Calculated properties

We ran optB86b-vdW on ordered Mg0.2Hg0.8S0.2Te0.8 [I-4m2] (under biaxial strain of +1.5% in the (001) plane, other dimensions fixed) and found that its calculated band gap Eg is 0.00 eV.

When BeZn4Se3Te2 [Imm2] (-1.5% uniaxial strain along [010]) is calculated with r²SCAN+SOC, the calculated band gap Eg is 1.61 eV.

When RhReZr2 [P4/mmm] is calculated with r²SCAN, the lowest zone-centre optic mode frequency (negative when imaginary) is 119.5 cm-1.

We ran WC on LiAg2Si [Fm-3m] (on the lattice of LiCu2Si) and found that its lowest zone-centre optic mode frequency (negative when imaginary) is 199.8 cm-1.

We ran PBEsol+DMFT on FeCo2PtN [P4/mmm] and found that its largest long-lived d-shell local moment in the paramagnetic state is 2.458 μB and its max. instantaneous d moment is 2.737 μB.

We ran r²SCAN+D3(BJ) on H2HgF4 [C2/m] and found that its lowest zone-centre optic mode frequency (negative when imaginary) is 86.08 cm-1.

When GeHf2C3 [P3m1] is calculated with MACE-MPA-0 (machine-learned potential), the elastic stiffness c44 is 21.87 GPa, the VRH Poisson's ratio is 0.374, the speed of sound (longitudinal, polycrystalline) is 4.686 km s⁻¹, the S-wave velocity of the polycrystalline material is 2.103 km s⁻¹ and the ΘD (elastic) is 288.3 K.

When zircon lutetium orthovanadate (-1.2% axial strain in the [001] direction) is calculated with PBEsol, the V/N is 12.6 Å³/atom. In the lab, unstrained LuVO4 (I41/amd) shows a volume of 12.80 Å³/atom (298 K, diffraction).

When ordered Cs0.4K0.6Cl0.2I0.8 [Immm] is calculated with SCAN+rVV10 (remark: doubtful: it includes the strain energy of another functional's geometry), the formation energy referenced to the Immm phases of Cs5ClI4 and K5ClI4 is 17.36 meV atom⁻¹.

We ran GFN1-xTB (tight binding) on Mo2WS5Te [P3m1] (biaxially strained by +0.5% in the (0001) plane) (remark: doubtful: it relaxed to a cell whose proportions differ from the given one's by over 8%) and found that its lowest zone-centre optic mode frequency (negative when imaginary) is 20.57 cm-1.

We ran PBEsol on Ta4NbHf3Ge4 [Amm2] and found that its formation energy is -0.57 eV per atom.

When PtPdH6 [R-3] (biaxially strained by -0.8% in the (10-10) plane) is calculated with r²SCAN+SOC, the V/N is 8.5 Å³/atom.